First-principles data

Within r2SCAN+rVV10, Y2ScAlO6 (R-3, No. 148) is found to have a computed lowest direct bandgap of 5.011 eV.

MgZnTe2 (P-4m2, No. 115) (+2.4% uniaxial strain along [001], other dimensions held) was studied in DFT (PBEsol), where its computed lowest direct bandgap equals 1.428 eV.

dimagnesium silicate (P-3m1, No. 164) (+1% biaxial strain in the (0001) plane) was studied in r2SCAN meta-GGA, where its computed lowest direct bandgap equals 5.544 eV. In the lab, unstrained Mg2SiO4 (forsterite, Pnma) shows a band gap of 8.7 eV (300 K, normal-incidence specular reflectance).

Within LAK, anti-K2NiF4-type Ca4As2O (on the lattice of Ca4P2O) is found to have a computed lowest direct bandgap of 1.946 eV.

Within HSE06 hybrid DFT, chalcopyrite zinc silicon diarsenide (at 6 GPa) is found to have a computed lowest direct bandgap of 1.673 eV. Experiment gives ZnSiAs2 (chalcopyrite, I-42d) at ambient pressure a smallest direct gap of 2.13 eV (298 K).

Ga4AlAs3Sb2 (R3m, No. 160) (+2.4% biaxial strain in the (10-10) plane) was studied in HISS, where its computed lowest direct bandgap equals 0.418 eV, its strain energy Es equals 13.55 meV atom⁻¹ and its average in-plane normal stress (+ tensile, − compressive) equals 3.515 GPa.

Within HSE06 hybrid DFT, Y2ScGaN4 (Pmmm, No. 47) is found to have a computed lowest direct bandgap of 1.546 eV.

Within DFT-LDA, HP-bismuth sesquioxide (+1.6% biaxial strain in the (10-10) plane, other dimensions held) is found to have a computed lowest direct bandgap of 1.351 eV. As measured, unstrained Bi2O3 (β, tetragonal, P-421c) has a band gap of 2.58 eV.

Within HSE06 hybrid DFT, CaAl2B2O7 (R32, No. 155) (at 2 GPa) is found to have a computed lowest direct bandgap of 6.592 eV.

KMg4Bi3 (R-3m) was studied in DD-r2SCANH, where its computed lowest direct bandgap equals 0.780 eV.

Within r2SCAN meta-GGA, cristobalite-like germanium(IV) selenide (I-42d, No. 122) is found to have a computed lowest direct bandgap of 2.231 eV. In experiments on GeSe2 (P21/c), the band gap is 2.74 eV (at an unstated temperature).

Within CAM-B3LYP, B7P2As3Sb2 (R3m) (+3.6% biaxial strain in the (11-20) plane, other dimensions held) is found to have a computed lowest direct bandgap of 4.504 eV, a strain energy Es of 40.18 meV atom⁻¹ and an average in-plane normal stress (+ tensile, − compressive) of 11.60 GPa.

Within B1WC, LiSnNO (R3m, No. 160) is found to have a computed lowest direct bandgap of 2.112 eV.

ZnTe (F-43m) (+2.25% shear strain between [001] and [110]) was studied in DFT (PBEsol), where its computed lowest direct bandgap equals 1.160 eV. As measured, unstrained ZnTe (F-43m) has a band gap of 2.3 eV (300 K).

SnGeSi4 (I-4m2) (+1.2% shear strain between [110] and [001]) was studied in GLLB-SC, where its computed lowest direct bandgap equals 0.565 eV.

BeZnTe2 (R3m) (+1.2% biaxial strain in the (0001) plane) was studied in HSE06 hybrid DFT, where its computed lowest direct bandgap equals 2.902 eV.

BeZnS2 (P-4m2, No. 115) was studied in mBEEF, where its computed lowest direct bandgap equals 4.006 eV.

Within evGW@r2SCAN, K2PdClBr3 (Amm2, No. 38) is found to have a computed lowest direct bandgap of 4.567 eV.

Within AM05, zirconium(IV) oxide (C2/m, No. 12) is found to have a computed lowest direct bandgap of 4.597 eV. In experiments on ZrO2 (monoclinic, P21/c), the smallest direct gap is 5.3 eV (electron energy loss spectroscopy).

Within B1WC, Rb2Ga2SiGe (P-6m2, No. 187) is found to have a computed lowest direct bandgap of 1.003 eV.

Within HSE06 hybrid DFT, InAl2As2P (Pm, No. 6) is found to have a computed lowest direct bandgap of 2.243 eV.

Within HISS, BaPb2V6O18 (C2, No. 5) is found to have a computed lowest direct bandgap of 4.767 eV.

Within WC, SrCa4CdSe6 (C2/m) (-3.6% biaxial strain in the (010) plane) is found to have a computed lowest direct bandgap of 1.808 eV.

cubic barium silicide (+1.5% uniaxial strain along [001]) was studied in evGW0@r2SCAN (remark: doubtful), where its computed lowest direct bandgap equals 0.313 eV. Measurements on BaSi2 (Pnma) find a smallest direct gap of 1.39 eV (film, 500 nm, 295 K, direct absorption edge from photocurrent spectrum).